Simulation summary

Crystal, Space group, System, Theory, Remark, Result, measured
gallium sesquiselenide (Ga2Se3), #62, on the lattice of Sb2Se3, HSE06 hybrid DFT, doubtful, optical constant n at 193 nm 2.120; extinction coefficient at 193 nm 1.839, unstrained Ga2Se3 (F-43m): refractive index = 2.7 (Wemple-DiDomenico fit to the index from reflectance below the gap)
VMo2Si2, #127, -1.2% biaxial strain in the (001) plane, r2SCAN meta-GGA, -, density of states within about 0.2 eV of the Fermi energy 0.732 states/eV per atom; E_strain 4.042 meV/atom; average in-plane stress (tensile positive) -3.944 GPa, -
GaIn2Mg3Ba3, #189, +3% biaxial strain in the (11-20) plane, SevenNet-0 (machine-learned potential), -, V/N 33.7 Å³ per atom, -
PdCa2H4, #139, -, HSE06 hybrid DFT, -, theoretical energy gap 0.71 eV, -